Simulation summary

YScNi2Ga10 in Pmmm / DFT-LDA / cell volume per atom: 16 Å^3/atom
GeTi$_2$SnO$_6$ in P4/mmm, #123 / MACE-MPA-0 (machine-learned potential) / cell volume per atom: 12 Å^3/atom
KAg2Cl3 in Immm / GGA-PBEsol / cell volume per atom: 23 Å^3/atom
CdSnGe$_2$O$_7$ in C2, #5 / DFT-LDA / cell volume per atom: 13 Å^3/atom
Ta$_6$AlSb in Pm$\bar{3}$, #200 / PET-OMAD-S (machine-learned potential) / cell volume per atom: 18 Å^3/atom
WZ indium phosphide / SevenNet-0 (machine-learned potential) / cell volume per atom: 26 Å^3/atom [expt.: InP (F-43m): volume = 25.03 Å³/atom (diffraction)]
B1 indium nitride / r²SCAN / cell volume per atom: 13 Å^3/atom [expt.: InN (P63mc): volume = 15.39 Å³/atom (diffraction)]
Ga$_6$PAs$_5$ in P3m1, #156 / MACE-MPA-0+D3(BJ) (machine-learned potential) / cell volume per atom: 22 Å^3/atom
delafossite AgTaN$_2$ in R$\bar{3}$m, #166 / GGA-PBE / cell volume per atom: 14 Å^3/atom
rubidium auride (RbAu) in Pm$\bar{3}$m, #221, biaxial ε$_∥$ = -1.5%, (001) plane / r²SCAN / cell volume per atom: 34 Å^3/atom [expt.: unstrained RbAu (Pm-3m): volume = 34.41 Å³/atom (293 K, diffraction)]
vanadium pentoxide (V$_2$O$_5$) in I4/mmm, #139 / MACE-MPA-0 (machine-learned potential) / cell volume per atom: 16 Å^3/atom [expt.: V2O5 (Pmmn): volume = 12.80 Å³/atom (292 K, diffraction)]
4H-SiC in P63mc, -0.5% biaxial strain in the (10-10) plane / GFN1-xTB (tight binding) / cell volume per atom: 11 Å^3/atom [expt.: unstrained SiC (24-layer polytype, R3m): volume = 10.37 Å³/atom (diffraction)]
CsCu$_2$I$_3$ in Cmcm, #63 / GGA-PBEsol / cell volume per atom: 35 Å^3/atom [expt.: volume = 34.94 Å³/atom (diffraction)]
Nb$_2$TiVO$_8$ in Pmmm, #47 / MACE-MPA-0 (machine-learned potential) / cell volume per atom: 12 Å^3/atom
Rb2TlScCl6 in Fm-3m / PET-OMat-S (machine-learned potential) / cell volume per atom: 34 Å^3/atom
Cr$_2$OSe in R$\bar{3}$m, #166 / GGA-PBEsol / cell volume per atom: 13 Å^3/atom